Calculated properties

With rev-vdW-DF2, we obtain for HfSnS$_{2}$Se$_{2}$ (#164) a calculated smallest valence-to-conduction band gap at the same k-point of 1.101 eV.

With MGGAC, we obtain for SrZrO$_{3}$ (strontium zirconium oxide) (#63) (applied [100]–[001] shear of +5.4%) a calculated energy band gap of 4.22 eV.

Calculations on CdGa$_{4}$Bi$_{4}$Se (#160) (at a pressure of 2 GPa) with r²SCAN yield a mean atomic volume of 30.2 Å³/atom.

Calculations on CaTiPb2O6 (P4mm) with r²SCAN yield a crystallographic density D$_{x}$ of 7.047 g/cc, a mean nearest-neighbour (NN) spacing of 2.071 Å, a lattice parameter along the a axis of 3.905 Å, a unit-cell edge length c of 9.245 Å and an average nearest-neighbor distance at the 12-coordinate Ca site of 2.886 Å.

With r2SCAN+D3(BJ), we obtain for ZnAs$_{2}$Te (#160) a hole effective mass m$_{h}$* harmonically averaged over directions of 0.259 m₀.

Calculations on Sn$_{2}$CdS$_{3}$ (#65) (Amm2 site ordering) with r2SCAN+D3(BJ) yield a density of electronic states g(E) within roughly 0.4 eV on either side of the Fermi level of 0.117 states/eV per atom and an E − E(I4/mmm ordering) of 13.83 meV/atom.

With r²SCAN, we obtain for Li$_{2}$Pb$_{2}$Se$_{3}$ (#12) a mean atomic volume of 26.0 Å³/atom.

With PBEsol+DMFT, we obtain for La$_{2}$Cu$_{2}$O$_{5}$ (#55) (biaxial ε$_{∥}$ = +1.2%, (001) plane) a largest persistent d-electron local moment in the paramagnet of 0.779 μB and a maximum instantaneous local moment of a d shell of 0.920 μB.

Calculations on Re$_{2}$Ir$_{3}$Zn (#123) with MACE-MPA-0 (machine-learned potential) yield a formation energy from the elements of -0.22 eV per atom.

Calculations on Ga$_{2}$TeSe$_{4}$ (#87) (uniaxially strained by +2% along [001]) with SCAN+rVV10 yield an electron band mass of 0.23 m₀.

Calculations on Fe$_{5}$PtNi$_{6}$ (#65) with EAM (force field) yield a mean atomic volume of 11.3 Å³/atom.

As measured, CO2 (alpha-CO2 (cubic), Pa-3) has a highest zone-centre phonon of 2344 cm⁻¹ (film, 65 K, infrared transmission spectroscopy). Calculations on CO$_{2}$ (carbon dioxide) (#136) (at a pressure of 4 GPa) with r2SCAN+D3(BJ) (remark: without LO-TO splitting) yield a highest Γ-point phonon frequency of 2380 cm⁻¹.

With PBEsol, we obtain for Ca$_{2}$PN$_{3}$ (#64) (remark: doubtful) a hole effective mass m$_{h}$* harmonically averaged over directions of 0.710 m₀.

With PBEsol, we obtain for LaNa3S3 (R-3) an electron band mass of 0.43 m₀.

With PBEsol, we obtain for ordered Al$_{0.5}$Ga$_{0.5}$Sb$_{0.75}$As$_{0.25}$ (#156) a formation energy from the elements of -0.15 eV per atom.

Calculations on CsCl-type NiGa with PBEsol yield a density of electronic states g(E) within roughly 0.2 eV on either side of the Fermi level of 0.433 states/eV per atom and a Fermi velocity averaged over the Fermi surface of 6.892 10⁵ m/s.

Calculations on PtRhNiAl$_{3}$ (#99) (uniaxially strained by +2.4% along [110]) with PBEsol yield a mean atomic volume of 13.2 Å³/atom.

With PBEsol, we obtain for Mg4GaPb (Fd-3m) a formation energy from the elements of -0.08 eV per atom.

Calculations on In$_{4}$BNP$_{4}$ (#160) (uniaxially strained by -2.4% along [0001]) with r²SCAN yield an average transverse strain of 0.698 %.

Calculations on Rh$_{2}$Au (#164) with r²SCAN yield a mean atomic volume of 15.1 Å³/atom.

Calculations on C$_{7}$H$_{3}$IN$_{4}$ (#4) (at a pressure of 4.5 GPa) with PET-OMAD-S+D3(BJ) (machine-learned potential) (remark: without LO-TO splitting) yield a highest Γ-point phonon frequency of 3156 cm⁻¹.

With r²SCAN, we obtain for CsIO3 (R3m) (-1.6% biaxial strain in the (0001) plane) (remark: without LO-TO splitting) a highest Γ-point phonon frequency of 770 cm⁻¹.

With r²SCAN, we obtain for ZrTa$_{3}$Pt$_{2}$Ge$_{4}$ (#8) (uniaxially strained by -1% along [001]) a density of electronic states g(E) within roughly 0.2 eV on either side of the Fermi level of 0.352 states/eV per atom, a strain energy per atom of 0.671 meV/atom and a uniaxial stress (tension positive) of -1.232 GPa.

With evGW0@r2SCAN, we obtain for Ge3Si3N8 (R3) (-0.75% biaxial strain in the (0001) plane) a calculated energy band gap of 5.24 eV.